{"compound": "Fe(OH)₃·H₂O", "space_group": "P1", "method": "r²SCAN+U+rVV10", "atomic volume [A^3/atom]": 7.1}
{"compound": "NaBiS₂", "space_group": "R3̄m", "method": "HSE06+D3", "atomic volume [A^3/atom]": 22.4}
{"compound": "LiZnHB₂O₅", "space_group": "P1", "method": "r2SCAN", "atomic volume [A^3/atom]": 9.8}
{"compound": "K₂Co₄As₂Cl", "space_group": "Cmmm", "method": "r²SCAN+rVV10", "atomic volume [A^3/atom]": 18.8}
{"compound": "K6TiTe4", "space_group": "Pmn21", "method": "r2SCAN", "atomic volume [A^3/atom]": 40.9}
{"compound": "KLiSe", "space_group": "P4/nmm", "method": "r2SCAN", "atomic volume [A^3/atom]": 24.4, "observed": "volume 24.62 Å³/atom (diffraction)"}
{"compound": "K₄CrSe₂Cl₃", "space_group": "R3̄m", "method": "r²SCAN+rVV10", "atomic volume [A^3/atom]": 26.4}
{"compound": "NaLi₂Bi", "space_group": "Fm3̄m", "method": "r2SCAN", "atomic volume [A^3/atom]": 21.1}
{"compound": "AlPO₄", "space_group": "I4̄", "method": "r2SCAN", "atomic volume [A^3/atom]": 15.4, "observed": "volume 12.94 Å³/atom (diffraction)"}
{"compound": "Sr₂Fe₂O₅", "space_group": "Ima2", "method": "r²SCAN+rVV10", "atomic volume [A^3/atom]": 13.3, "observed": "volume 13.57 Å³/atom (diffraction)"}
{"compound": "Sr₂La₂Ni₂O₇", "space_group": "C2/m", "method": "r²SCAN+U", "atomic volume [A^3/atom]": 14.0}
{"compound": "Ba₂Ni₉B₆", "space_group": "R3̄m", "method": "PBE", "atomic volume [A^3/atom]": 12.5, "observed": "Ba2Ni9B6 (R-3c): volume 12.41 Å³/atom (diffraction)"}